Simulation summary

compound & space group & system & experiment & method & remark & result \\
\hline
Sr₂CdWO₆ & I4/m & on the lattice of Sr2MgWO6 & - & LDA & - & mean distance to the nearest neighbour 2.007 Å; mean distance from the Cd site to its 6 nearest neighbours 2.131 Å \\
CdIn₂SiO₆ & P6̄m2 & - & - & PBE & - & volume 13.3 Å³/atom \\
SnSiGe2 & Pmm2 & at 1 GPa & - & PBE & - & volume 25.4 Å³/atom \\
YAg & Pm3̄m & - & bulk modulus 70.1 GPa (single crystal, from measured single-crystal elastic constants) & optB88-vdW & - & bulk modulus 71 GPa \\
ordered ZnS₀.₆Te₀.₄ & R3m & -1% uniaxial strain along [11-20] & - & PBEsol & - & volume 22.4 Å³/atom \\
cubic HfO₂ & - & - & - & PBE & - & energy relative to the Pca21 structure 61.72 meV/atom \\
InGaN2 & P-4m2 & +4.5% uniaxial strain along [001] & - & PBEsol & - & mean transverse strain -1.613 % \\
Cu₃Ag₃Sn₂ & Pm & - & - & SCAN & doubtful: it includes the strain energy of another functional's geometry & formation energy 0.16 eV/atom \\
Ge₂Sn₉C & P3m1 & - & - & PET-MAD-S 1.6 (machine-learned potential) & - & lowest optical phonon at the zone centre (negative if imaginary) 20.79 cm⁻¹ \\
MgZnO2 & Pmn21 & at 5 GPa & - & PBEsol & - & longest distance from Zn to its first shell of neighbours 1.972 Å; change in volume -3.436 % \\
ZnCdAl & P4mm & -3% uniaxial strain along [110] & - & PBEsol & - & theoretical band gap 0.00 eV \\
ordered LiTa₀.₅Nb₀.₅O₃ & C2 & +3% uniaxial strain along [001] & - & revPBE & - & theoretical band gap 3.96 eV \\
wurtzite InSb & P63mc & - & InSb (F-43m): volume 34.12 Å³/atom (diffraction) & PBE & - & volume 36.4 Å³/atom \\
TiSn₂S₆ & - & sheet & - & PBE & - & electron affinity 5.86 eV \\
IrSTe & Cm & - & - & PET-OMat-S (machine-learned potential) & without LO-TO splitting & highest zone-center phonon frequency 359 cm-1 \\
WO₂ & P2₁/c & - & - & r²SCAN & - & mean distance from the W site to its 7 nearest neighbours 2.078 Å \\
zinc-blende SiGe & F-43m & -2.25% biaxial strain in the (001) plane, other dimensions held & - & PBE & - & energy relative to the unstrained cell 12.99 meV/atom; mean in-plane stress, positive in tension -4.402 GPa \\
Cd₃SSeTe & Cm & - & - & PBE & - & theoretical band gap 0.42 eV \\
MgFeO₂ & R3̄m & - & - & PET-OMat-S (machine-learned potential) & - & volume 10.1 Å³/atom \\
Sr₂N & R3̄m & on the lattice of Ba2N & - & PBE+D3(BJ) & - & density of states within about 0.2 eV of the Fermi level 0.328 states/eV per atom; mean Fermi velocity 4.737 10⁵ m/s \\
AlOCl & Pmmn & -1% uniaxial strain along [100] & unstrained AlOCl (Pmmn): volume 16.71 Å³/atom (diffraction) & MACE-MPA-0+D3(BJ) (machine-learned potential) & - & volume 15.4 Å³/atom \\
cubic FeBiO₃ & - & - & - & r²SCAN & - & formation energy -1.21 eV/atom \\
SrBiO₂Cl & Cmcm & on the lattice of SrBiO2Br & - & PET-OMat-S+D3(BJ) (machine-learned potential) & - & shear modulus (Hill average) 18.71 GPa; Young's modulus (Hill average) 48.05 GPa; Poisson's ratio (Hill average) 0.284; longitudinal speed of sound in a polycrystal 3.284 km/s; transverse speed of sound in a polycrystal 1.803 km/s; elastic Debye temperature 216.9 K \\
CoAu2In3 & P3m1 & - & - & PBE & doubtful & density of states within about 0.2 eV of the Fermi level 0.630 states/eV per atom \\
SnCdSe₂ & - & sheet, +3% uniaxial strain along a shortest lattice vector, other dimensions held & - & r²SCAN & doubtful & ionization energy 5.69 eV \\
cooperite (PtS) & - & - & - & PBEsol & without LO-TO splitting & highest zone-center phonon frequency 475 cm-1 \\
Cu3Au-type Pt₃Zn & - & - & - & LDA & - & density of states within about 0.2 eV of the Fermi level 0.820 states/eV per atom; mean Fermi velocity 4.603 10⁵ m/s \\
SnGe9Si6 & P3m1 & +2.4% biaxial strain in the (0001) plane, other dimensions held & - & PBE & - & energy relative to the unstrained cell 13.63 meV/atom; mean in-plane stress, positive in tension 3.754 GPa \\
wurtzite AlN & - & - & - & vdW-DF-C09 & - & lowest optical phonon at the zone centre (negative if imaginary) 231.7 cm⁻¹ \\
ordered In₀.₅Ga₀.₂₅Al₀.₂₅As₀.₇₅P₀.₂₅ & Cm & +1.2% biaxial strain in the (001) plane & - & PBEsol & - & lattice constant a 13.80 Å; lattice constant b 4.167 Å; lattice constant c 7.063 Å; density 4.840 g/cm³; mean distance to the nearest neighbour 2.463 Å; shortest distance from P to its first shell of neighbours 2.368 Å \\
Ni3Ag3Bi2 & Pm & on the lattice of Ni3Ag3Sn2 & - & AM05 & - & theoretical band gap 0.00 eV \\
TaCo & Pm3̄m & - & - & PW91 & not the ground state & density of states within about 0.2 eV of the Fermi level 1.029 states/eV per atom; mean Fermi velocity 2.725 10⁵ m/s; spin polarisation near the Fermi level 3.26 %; largest spin moment on one atom 1.317 μB \\